We ran DFT-PBEsol on CaBi2O6 (Pmn21) and found that its average electron effective mass is 0.90 m_0.

We ran DFT-PBE on an isolated sheet of Ta$_{2}$PdSe$_{6}$ (#12) (2-layer slab) and found that its total density of states (TDOS) at E$_{F}$ is 0.187 states/eV per atom.

We ran vdW-DF-cx on a neutral Cd vacancy defect (VCd) in Cd$_{2}$ZnS$_{3}$ (#44) (supercell size: 30 atoms) (remark: doubtful: the moment doesn't fit the electron count, so bands are partly filled on this k-mesh) and found that its net magnetic moment of the simulation cell (spin only) is 1.186 Bohr magnetons and its maximum spin magnetic moment on a single atom is 0.254 Bohr magnetons.

We ran DFT (LDA) on a (010) surface slab of CoFe (t$_{film}$ ≈ 12 Å, surface ∥ parent {110}_cubic, outermost Fe → Mo) and found that its E$_{vac}$ − E$_{F}$ is 4.57 eV.

When LaPtGe (#109) is calculated with DFT-PBE, the lattice parameter a is 4.303 Å, the lattice parameter c is 15.12 Å, the crystallographic density D$_{x}$ is 9.646 g/cm³, the mean nearest-neighbour distance is 2.757 Å and the minimum interatomic distance is 2.498 Å. In the lab, it shows a = 4.266, c = 14.955 Å (powder XRD).

We ran revTPSS on SnS$_{2}$(001) surface (#227) (7.8-Å-thick slab) and found that its E$_{vac}$ − E$_{VBM}$ is 6.01 eV. Experimentally, SnS2 (2H polytype, hexagonal layered, P-3m1) has an ionisation energy of 6.44 eV (single crystal, (001) face, 300 K, XPS valence band and secondary electron cut-off).

When Be$_{6}$Te$_{5}$Se (#8) is calculated with DFT-PBE, the heat of formation is -0.43 eV atom⁻¹.

We ran DFT-PBE on Hf3Zr2N5 (R-3m) and found that its heat of formation is -1.69 eV atom⁻¹.